Calculated properties

According to TASK, GeSiSn2 [Fmm2] has an electronic DOS in a window of about ±0.2 eV centered on the Fermi energy of 0.019 states/eV per atom. According to HSE06, AlCuTe2 [R-3m] has a calculated band gap of 0.00 eV. In the lab, AlCuTe2 (I-42d) shows a band gap of 2.06 eV. According to TPSS, SrAu2Al2 [I4/mmm] has an E_f of -0.58 eV per atom. According to HSE06, C3Ca3Se [P-6m2] (uniaxial strain ε = -0.75% along [0001]) has a unit-cell edge length a of 4.082 angstrom, a lattice constant c of 9.172 angstrom, a crystal density of 2.951 g/cc, a ⟨dNN⟩ of 2.121 angstrom, a shortest Se–neighbor distance in the first coordination shell of 2.958 angstrom and a maximum distance from Se to its first-shell neighbors of 2.958 angstrom. At the PBEsol level, AsNO [P32] (keeping the PNO lattice) shows a static dielectric constant of 10.0. According to PBEsol, 1T-SiTe2 [P-3m1] has a Drude ħω_p (rms average over x, y and z) of 4.105 eV, a bare in-plane plasma frequency ωp,ab of 4.855 eV, an unscreened plasma frequency along c of 1.845 eV, a directionally averaged resistivity–mean free path product of 19.11 10⁻¹⁶ Ω m² and a basal-plane ρλ of 13.72 10⁻¹⁶ Ω m². According to PET-MAD-S 1.6+D3(BJ) (machine-learned potential), AuCuGa2TeSe3 [Cm] has a K0 of 60 GPa. According to r2SCAN, MoNi5 [Cmmm] (at 8 GPa) has a unit-cell edge length a of 3.530 angstrom, a lattice parameter b of 10.43 angstrom, a lattice constant c of 3.540 angstrom, a crystal density of 9.925 g/cc, a ⟨dNN⟩ of 2.459 angstrom and a shortest Mo–neighbor distance in the first coordination shell of 2.462 angstrom.